According to DFT-r2SCAN, ErPdSb (F-43m, cubic) has a volume of 23.1 Å³/atom.

According to DFT-r2SCAN, praseodymium disilicide (I41/amd, tetragonal) has an E_form of -0.64 eV atom⁻¹. Experimentally, PrSi2 (phase not stated) has a formation enthalpy of -184.5 kJ/mol.

According to DFT-HSE06, MgZn2BeTe4 (I-42m, tetragonal) has a calculated lowest direct bandgap of 2.75 eV.

According to RPBE, Ba4GeO3 (101) (P21/m, monoclinic) has a ΔE_ads of undissociated NH3 at the RPBE level of -0.43 eV.

At the DFT-r2SCAN level, TmRh2Ge2 (I4/mmm, tetragonal) shows a G-modulus of 68 GPa and a Young's modulus of elasticity of 178 GPa.

At the DFT-r2SCAN level, LaYO2F2 (11-20) (R3m, rhombohedral) shows a surface energy of 0.96 J/m2.

At the r2SCAN+U level, Na3LiDy4Cu24O32 (Im-3, cubic) shows an E_form of -1.38 eV atom⁻¹.

According to r2SCAN+rVV10, Hf2BTe2 (P-3m1) (no spin) has a ρ of 9.26 g/cm3, an atomization energy per atom of 5.72 eV atom⁻¹ and an electronic DOS g(EF) of 0.237 per eV per atom.

At the r2SCAN+D4 level, Sb4As2Te3 (P-3m1, trigonal) shows an E_form of -0.04 eV atom⁻¹.

According to DFT-r2SCAN, Ba3Ir2O9 (P-3m1, trigonal) has a G-modulus of 44 GPa and a Young's modulus of elasticity of 112 GPa.

According to HSE06+D3, carbon (Immm, orthorhombic) has a volume of 10.3 Å³/atom. Experimentally, it has a volume of 10.30 Å³/atom (diffraction).

At the r2SCAN+rVV10 level, CdSc2S4 (111) (Fd-3m, cubic) shows a surface energy of 0.96 J/m2.

According to r2SCAN, against HSE06's band edges, Cu on Mg's site in MgZnSeS (P3m1) has an ionization energy of the deepest defect level, measured from the nearer band edge of 1.54 eV and a copper acceptor binding energy relative to the top of the valence band of 1.54 eV.

According to r2SCAN+rVV10, LiCaAs (P63/mmc, hexagonal) has a bulk modulus B0 of 49 GPa.

At the DFT-r2SCAN level, Pt3Ga3Ge4 (Im-3m) shows a G-modulus of 50 GPa and a Young's modulus of elasticity of 133 GPa.

According to DFT-r2SCAN, HfH2S (Pmmn) has a G-modulus of 85.8 GPa and a Young's modulus of elasticity of 211 GPa.

At the DFT-r2SCAN level, NiCu2Ag3Al2 (P4/nmm, tetragonal) shows a net magnetic moment μ of 0.00 Bohr magnetons per atom.

According to DFT-r2SCAN, Y5Ir3 (P63/mcm, hexagonal) has an E_form of -0.78 eV atom⁻¹.

At the DFT-r2SCAN level, SrLaIrH6Te (P2/m) shows a net magnetic moment μ of 0.00 Bohr magnetons per atom.

At the r2SCAN+rVV10 level, the (11-2) surface of uzonite (tetraarsenic pentasulfide) shows a surface energy of 0.18 J/m2.

According to DFT-r2SCAN, the (100) surface of Sn7OsSi16O48 (P2) has a surface energy of 1.31 J/m2.

According to DFT-r2SCAN, the (110) surface of CaGa2O4 (Pna21) has a surface energy of 0.95 J/m2.

According to HSEsol, Zn16Ge15BiSb31Te (P1, triclinic) has an E_form of -0.03 eV atom⁻¹.

According to DFT-HSE06, Zn6Ti13O32 (P2/m, monoclinic) has an E_form of -2.75 eV atom⁻¹.

At the DFT-r2SCAN level, a neutral O monovacancy in Ag3In4O8 (R-3m, rhombohedral) (O-rich limit) shows a defect formation enthalpy ΔHf of 1.07 eV.

According to DFT-r2SCAN, stannite Cu2CdGeSe4 (I-42m) has a G-modulus of 25 GPa and a Young's modulus of elasticity of 66 GPa.

At the HSE06+D3 level, B2SeS (P2/m, monoclinic) shows a net magnetic moment μ of 0.00 Bohr magnetons per atom.

According to DFT-r2SCAN, Ni3Se8 (R-3, rhombohedral) (remark: the magnetic order is undecided) has a net magnetic moment μ of 0.09 Bohr magnetons per atom.

According to DFT-r2SCAN, MnFeCo2Ni2GaGe (P-4m2) has a bulk modulus B0 of 174 GPa.

According to DFT-r2SCAN, NaCaZrTaO6 (P21, monoclinic) has an E_form of -3.26 eV atom⁻¹.

At the r2SCAN+rVV10 level, MgIn9 (P2/m, monoclinic) shows an E_form of -0.03 eV atom⁻¹.

At the DFT-r2SCAN level, Zn5Ga16Sn3As24 (10-1) (P2, monoclinic) shows a surface energy of 0.86 J/m2.